Simulation summary

Task: estimate the AM05 result for cubic CaSiO₃ perovskite ((001) in-plane biaxial strain of -1.5%) (remark: doubtful).
Answer: hole effective mass (harmonic mean over directions) 0.870 mₑ

Q: What does rVV10 give for Ge2H12Ga2N2 (P21/c)?
A: The hole effective mass (harmonic mean over directions) is 1.358 mₑ.

Q: What does PBEsol+U give for TlCrIO₆ (C2) (parallel spin configuration)?
A: The net magnetic moment μ is 0.22 μB/atom.

Task: estimate the GGA-PBEsol result for Mo₃Ga₂ (P4/mbm).
Answer: minimum optical phonon frequency ω_min at the Γ point (imaginary modes negative) 52.33 cm-1, reflectance at 589 nm 48.86 %, real part of the complex refractive index at 589 nm 3.956 and real part of the complex refractive index at 193 nm 1.504

Q: What does CHGNet 0.3.0+D3(BJ) (machine-learned potential) give for CuCNS (P6₃mc) (uniaxial [112̄0] strain of -3%)?
A: The strain energy is -7.933 meV/atom and the σ (uniaxial, tension positive) is 0.111 GPa.

Task: estimate the HSE06 hybrid DFT result for elpasolite Cs₂NaYbCl₆ ((001)-plane biaxial strain: +2.4%, cell clamped out of plane).
Answer: CBM effective mass 0.39 mₑ

Q: What does r2SCAN meta-GGA give for Nb₂Ni₃Si₄ (P3̄m1)?
A: The mean atomic volume is 14.3 Å^3/atom.

Task: estimate the MACE-MPA-0 (machine-learned potential) result for MgHg3SeSTe2 (Cm).
Answer: minimum optical phonon frequency ω_min at the Γ point (imaginary modes negative) 22.01 cm-1

Q: What does MACE-MPA-0 (machine-learned potential) give for B₅PAs₃Sb (R3m)?
A: The minimum optical phonon frequency ω_min at the Γ point (imaginary modes negative) is 69.24 cm-1.

Q: What does EAM (force field) give for Ni₃Cu₅ (P4mm) (uniaxial [110] strain of +1%)?
A: The mean atomic volume is 11.7 Å^3/atom.

Task: estimate the r2SCAN meta-GGA result for V₂Sn₃Se₁₀ (P3̄m1).
Answer: calculated electronic band gap 0.00 eV

Task: estimate the GGA-PBEsol result for Cu₇Cd (Fm3̄m).
Answer: E_f 0.05 eV atom⁻¹

Task: estimate the GGA-PBEsol result for Ni₉AlSn₂ (P4/mmm) (in the unit cell of Pt₉AlSn₂).
Answer: DOS within ~0.4 eV of EF 1.413 states/eV per atom, spin polarization P close to the Fermi level -14.92 % and max. atomic spin moment ms 0.346 Bohr magnetons

Task: estimate the DFT-LDA result for Nb₂MoS₂Se₄ (P3m1) (uniaxial [112̄0] strain of +1.2%).
Answer: calculated electronic band gap 0.00 eV

Q: What does PET-MAD-S 1.6+D3(BJ) (machine-learned potential) give for orthorhombic AgAlO₂ ((001) in-plane biaxial strain of +1%)?
A: The strain energy is 0.909 meV/atom and the mean in-plane stress σ∥ (positive = tensile) is 1.114 GPa.

Q: What does HSE06 hybrid DFT give for Ni₄Mo₃WO₁₆ (C2)?
A: The max. atomic spin moment ms is 1.720 Bohr magnetons.

Task: estimate the r2SCAN meta-GGA result for Cd₂Mg₄Se₃Te₃ (P3m1).
Answer: elastic modulus C33 73.60 GPa, elastic modulus C44 12.89 GPa, νH 0.344, longitudinal sound speed in the polycrystalline material 3.864 km/s, S-wave velocity of the polycrystalline material 1.883 km/s and ΘD (elastic) 201.6 K

Task: estimate the r2SCAN meta-GGA result for Sc₃Se₂S₂ (C2/m).
Answer: unit-cell parameter a 13.95 Å, cell parameter along the b axis 3.797 Å, unit cell dimension c 6.576 Å, crystal density 3.790 g/cc, mean nearest-neighbour distance 2.609 Å and ∠(a, c) of the conventional cell 116.1 deg

In the lab, C4H5BrN2O (P-1) at ambient pressure shows a volume of 11.53 Å³/atom (293 K, diffraction).
Q: What does r2SCAN+D3(BJ) give for C4H5BrN2O (P-1) (at 3 GPa)?
A: The mean atomic volume is 9.3 Å^3/atom.

Task: estimate the HSE06 hybrid DFT result for beta-Zn₂V₂O₇ (C2/m) ((001) in-plane biaxial strain of -3%).
Answer: unit-cell parameter a 6.724 Å, cell parameter along the b axis 8.158 Å, unit cell dimension c 5.063 Å, crystal density 4.284 g/cc, mean nearest-neighbour distance 1.747 Å and distance from zinc to the closest atom in its first coordination shell 1.990 Å

Task: estimate the DFT-LDA result for ZrTiVN3 (P3m1) (-1.5% biaxial strain in the (11-20) plane).
Answer: DOS within ~0.2 eV of EF 0.490 states/eV per atom, strain energy 8.261 meV/atom and mean in-plane stress σ∥ (positive = tensile) -9.246 GPa

Task: estimate the DFT-LDA result for AuAgSn4 (C2/m) (remark: doubtful: it includes the strain energy of another functional's geometry).
Answer: E_f -0.02 eV atom⁻¹

Task: estimate the r2SCAN meta-GGA result for Cd4SSe2Te (P4/mmm) (at 3 GPa).
Answer: unit-cell parameter a 4.020 Å, unit cell dimension c 11.30 Å, crystal density 6.980 g/cc, mean nearest-neighbour distance 2.722 Å, distance from tellurium to the closest atom in its first coordination shell 2.843 Å and maximum distance from Te to its first-shell neighbors 3.019 Å

Q: What does SevenNet-0 (machine-learned potential) give for HgCdSeTe (P3m1)?
A: The bulk elastic modulus is 37 GPa.